cubic Ba₂Si₅O₁₂ (space group P2₁3) | r²SCAN0 | net magnetic moment μ: 0.00 μB per atom
monoclinic ordered CdSe₁.₅S₀.₅ (space group P2₁) | r²SCAN+rVV10 | net magnetic moment μ: 0.00 μB per atom
monoclinic TlBiNiMnO₆ (space group Pc) | r²SCAN | shear modulus μ: 75 GPa | tensile modulus: 197 GPa
(101)-oriented tetragonal CdZn₂As₂ surface (space group P4₂/nmc) | r²SCAN+rVV10 | ionization potential: 4.71 eV
rhombohedral SrSbO₃ (space group R3̄) | HSEsol | computed minimum direct band gap: 3.03 eV | density ρ: 6.12 g/cm3 | energy relative to competing phases: 141 meV atom⁻¹
monoclinic Tl₂AgAl₃Si₃O₁₂ (space group Cc) | DD-RSH-CAM with spin-orbit coupling | computed E_g: 6.69 eV
tetragonal PbLa₂S₄ (space group I4̄2d), wavelength: 193 | HSE06 with independent particles, at long wavelengths | zero-frequency refractive index n(0) from HSE06 bands in the IPA: 2.76 | static birefringence Δn (HSE06, IPA): 0.041
(031)-oriented orthorhombic Co₂NiB surface (space group Pnma) | r²SCAN | surface energy: 2.53 J/m^2
cubic PtZn₄ (space group Im3̄m) | r²SCAN | net magnetic moment μ: 0.00 μB per atom
orthorhombic KCuO (space group Cmcm) | r²SCAN | formation energy: -1.07 eV atom⁻¹
monoclinic ordered NaTa₀.₅Nb₀.₅O₂ (space group Pm) | HSE | computed minimum direct band gap: 0.88 eV
tetragonal K₅Ba₃O₃ (space group P4/nmm) | r²SCAN (remark: the magnetic order is undecided) | net magnetic moment μ: 0.03 μB per atom
rhombohedral ordered Ga₀.₂₅Al₀.₇₅ (space group R3̄m) | r²SCAN | net magnetic moment μ: 0.00 μB per atom
tetragonal ordered BeTe₀.₅Se₀.₅ (space group P4̄m2), temperature: 300 | Boltzmann equation in r²SCAN | average lattice thermal conductivity at 300 K (r2SCAN): 44.8 W/mK | lattice thermal conductivity along the least conductive direction at 300 K (BTE, r2SCAN): 37.66 W/mK | κ_ph anisotropy ratio (max/min, 300 K, r2SCAN-BTE): 1.28 | average phonon linewidth-to-frequency ratio at 300 K from the Boltzmann transport equation with r2SCAN: 0.35 % | off-diagonal share of the lattice thermal conductivity at 300 K from r2SCAN Boltzmann transport: 0.10 %
monoclinic InAsS (space group P2₁/m) | r²SCAN+rVV10 | incompressibility: 60 GPa
trigonal ScZrTc₄ (space group P3̄m1), spin-orbit: if heavy | isotropic Eliashberg theory in r²SCAN | r2SCAN-based isotropic Migdal–Eliashberg critical temperature corrected for spin-orbit interaction where applicable: 13.7 K
tetragonal LiIn₄P₃Te₂ (space group I4̄m2) | r²SCAN+rVV10 | shear modulus μ: 20 GPa | tensile modulus: 53 GPa
monoclinic LiNiO₂ (space group C2/m) | HSE | computed minimum direct band gap: 2.67 eV | density ρ: 4.89 g/cm3; vs measured: LiNiO2 (R-3m): band gap = 0.4 eV (powder); LiNiO2 (rhombohedral CsCl2I type, R-3m): density = 4.81 g/cm³
cubic AlF₃ (space group Im3̄) | r²SCAN | net magnetic moment μ: 0.00 μB per atom
TlHoTe2 (space group R-3m) | a thermal average over PBEsol's bands (fitted to HSE06's) | n-type conductivity effective mass from HSE06 bands: 0.635 m_0
(101)-oriented monoclinic Sc₂Zr₈Ir₉AuSb₁₀ surface (space group Cm) | r²SCAN+rVV10 (remark: may be polar) | surface energy: 1.90 J/m^2
NaBa4Y2B8O18IBr2 (space group P42nm) | r²SCAN | piezoelectric coefficient e_33 along the direction of its maximum: 0.84 C/m² | maximum longitudinal piezoelectric strain coefficient: 10.2 pC/N | piezoelectric voltage coefficient g_33 along the direction of its maximum: 112.5 mV m/N | maximum shear-mode piezoelectric charge coefficient: 13.8 pC/N | hydrostatic piezoelectric coefficient d_h: 2.8 pC/N | maximum thickness-extensional electromechanical coupling k_t²: 7.6 %
rhombohedral Ge₄O₃F₉ (space group R3) | r²SCAN+rVV10 | incompressibility: 54 GPa
Cu3ZnGa3 (space group R3m) | r²SCAN | degree of current spin polarization (negative when minority-spin dominated): 0.00 % | lowest plasma frequency ω_p along any direction: 7.66 eV | ħω_p (largest principal component): 7.86 eV | resistivity–mean free path product: 9.8 10⁻¹⁶ Ω m² | resistivity–mean free path product along the most favorable axis: 9.6 10⁻¹⁶ Ω m² | ρ_0λ along the worst transport axis: 10.1 10⁻¹⁶ Ω m²